Crystal & Symmetry & Case & observed & Functional & Remark & Result \\
\hline
hcp Co & P63/mmc & (0001) surface, 6.0 Å film & - & WC & - & density of electronic states g(E) within roughly 0.2 eV on either side of the Fermi level 1.214 states/eV per atom; spin polarization near EF -74.47 %; max. atomic spin moment ms 1.747 μB \\
GeSi2C2Sn & P3m1 & Ga_Ge defect, 25% Ga & - & LDA & - & density of electronic states g(E) within roughly 0.4 eV on either side of the Fermi level 0.129 states/eV per atom \\
TiMo(010) surface & Cmmm & 11.6 Å film & - & r2SCAN & - & density of electronic states g(E) within roughly 0.2 eV on either side of the Fermi level 1.159 states/eV per atom \\
ZrP & Fm-3m & - & - & LDA & doubtful: the k-mesh, or the interpolation on it, may be too coarse & density of electronic states g(E) within roughly 0.4 eV on either side of the Fermi level 0.472 states/eV per atom \\
zinc-blende GaSb & F-43m & (110) surface, 4.3 Å film & - & LDA & - & mean nearest-neighbour (NN) spacing 2.575 Å; slab thickness d between the centres of the outermost atoms 2.707 Å; minimum distance between any two atoms 2.575 Å \\
NbMoCr2N2 & P4mm & - & - & PET-OMat-S (machine-learned potential) & - & bulk modulus 291 GPa \\
GaAlO3 & Cm & Ti_Al defect (6-fold site), 1 in 6 & - & PET-OMat-S (machine-learned potential) & - & substitution energy 0.39 eV \\
ilmenite-type MnNiO3 & - & - & ordered moment 2.2 μB (for Mn, neutron diffraction) & RPBE & - & max. atomic spin moment ms 2.551 μB \\
ZnPt & - & (001) film, about 7 Å thick, with Al for the outermost Pt & - & PBEsol & - & workfunction 4.50 eV \\
MgCdZn4O6 & Pmm2 & V_O⁰ defect (next to 1 Mg and 3 Zn), 24-atom cell, from the pure elements & - & PBEsol+D3(BJ) & doubtful: it includes the strain energy of another functional's geometry & energy of formation 4.74 eV \\
YSc2N3 & C2/c & C_N defect (site 2 of 2), 5.56% C & - & mBJ & - & calculated largest eigenvalue gap in the neighborhood of the Fermi level 0.631 eV; calculated HOMO-LUMO gap 0.000 eV \\
LiAuSn2(10-10) surface & P-3m1 & 7.5 Å film & - & PBEsol & - & surface energy σ 0.65 J/m2 \\
Zr2SSeTe2 & P3m1 & - & - & LDA & - & density of electronic states g(E) within roughly 0.4 eV on either side of the Fermi level 0.472 states/eV per atom \\
SnTiO4 & Pmmm & - & - & HSE06+D3(BJ) & - & calculated bandgap 3.41 eV \\
ScAlN2 & C2/m & - & - & PBEsol & - & unit cell dimension a 10.03 Å; lattice parameter b 3.025 Å; lattice parameter c 5.258 Å; D_calc 4.218 g/cm^3; mean nearest-neighbour (NN) spacing 2.096 Å; lattice parameter β (conventional cell) 99.48 ° \\
zinc-blende GaP & F-43m & (110) surface, 9.6 Å film & surface energy 0.94 J/m² ((110) face, fracture energy, fracture experiments) & PBE & - & surface energy σ 0.75 J/m2 \\
MoRu(11-20) surface & P-6m2 & 8.2 Å film & - & r2SCAN & - & mean nearest-neighbour (NN) spacing 2.568 Å; slab thickness d between the centres of the outermost atoms 6.605 Å; minimum distance between any two atoms 2.523 Å \\
SrPb & Cmcm & (010) surface, 18.3 Å film & - & PET-MAD-S 1.6 (machine-learned potential) & - & surface energy σ 0.34 J/m2 \\
CoNb3S6 & P6_322 & - & - & PBE & doubtful: it includes the strain energy of another functional's geometry & ΔEf -1.00 eV atom⁻¹ \\
wurtzite boron monoarsenide & P6_3mc & V_B⁰ defect, 36-atom cell & - & r²SCAN+D3(BJ) & - & max. atomic spin moment ms 0.154 μB \\
Nb3O7F & Cmmm & - & band gap 3.39 eV (powder, UV-Vis diffuse reflectance) & r2SCAN & - & calculated bandgap 1.98 eV \\
B19 TiPd(110) surface & - & 9.6 Å film & - & optB86b-vdW & - & workfunction 4.31 eV \\
β-gallium monoselenide & - & sheet, 3 layers & GaSe (P63/mmc): band gap 2.3 eV (film, 3 layers, 77 K, scanning tunnelling spectroscopy) & r²SCAN+D3(BJ) & - & calculated bandgap 1.74 eV \\
zinc-blende SiGe & - & H_i⁰ defect, 32-atom cell, Si-rich & - & r2SCAN & doubtful: it includes the strain energy of another functional's geometry & energy of formation 1.68 eV \\